Calculated properties

Crystal & Symmetry & System & Theory & Remark & Result & lab value \\
\hline
Li2HgSiSe2Te2 & Fmm2 & +3.6% shear strain between [010] and [100] & PBEsol & without LO-TO splitting & ω$_{max}$(Γ) 401 cm-1 & - \\
CdInAlSe$_3$Te & P1 & uniaxial [100] strain of +3.6% & PBEsol & doubtful & static relative permittivity 11.0 & - \\
SbSeS & Cm & - & rev-vdW-DF2 & - & bulk modulus K 26 GPa & - \\
α-HgS & - & +1.6% biaxial strain in (11$\bar{2}$0), no Poisson relaxation & rVV10 & without LO-TO splitting & ω$_{max}$(Γ) 312 cm-1 & unstrained HgS (P3121): highest zone-centre phonon = 342 cm⁻¹ (Raman and infrared spectroscopy) \\
cubic BaFeO$_3$ & Pm$\bar{3}$m & under 1.5 GPa pressure & HSE06 & without LO-TO splitting & ω$_{max}$(Γ) 455 cm-1 & - \\
Ba$_4$PBiO & I4mm & - & HSEsol & - & bulk modulus K 39 GPa & - \\
Al$_3$P$_2$As & Imm2 & - & HSE06 & - & calculated bandgap energy 2.16 eV & - \\
ordered Cs$_{0.5}$K$_{0.5}$HBr$_2$ & I422 & - & HSE06+BSE & - & n$_{BSE}$(589 nm) 1.880 & - \\
iridium nickel antimonide IrNiSb & P4/nmm & - & PBEsol & - & density of electronic states g(E) within roughly 0.2 eV on either side of the Fermi level 0.166 states/eV per atom; isotropically averaged Drude plasma energy 3.150 eV; ab-plane unscreened plasma frequency 3.340 eV; c-axis Drude plasma frequency 2.732 eV; mean ρ$_0$ × λ over crystal directions 33.73 10⁻¹⁶ Ω m²; ρ$_{0λ}$ within the basal plane 30.41 10⁻¹⁶ Ω m² & - \\
ordered Na$_{0.75}$Li$_{1.25}$Te & P$\bar{4}$3m & - & PBEsol & - & hole eff. mass (directional harmonic avg.) 0.549 m0; Voigt–Reuss–Hill shear modulus 11.21 GPa; Young's modulus (Voigt–Reuss–Hill average) 29.12 GPa; highest Gamma-point phonon wavenumber of the calculated cell 326.8 cm-1; E$_{mix}$ (ref. Li$_2$Te and Na$_2$Te, both Fm$\bar{3}$m) 42.44 meV per atom; Poisson's ratio ν$_H$ in the Hill approximation 0.298 & - \\
ordered Sn$_{0.2}$Ge$_{0.8}$Se$_{0.4}$Te$_{0.6}$ & Cm & - & r²SCAN & - & min. optical phonon freq. at Γ (imag. as negative) 40.09 cm-1 & - \\
CdGa$_4$P$_4$Se & R3m & uniaxial [0001] strain of -1% & GW (G₀W₀@PBE) & - & calculated bandgap energy 2.12 eV & - \\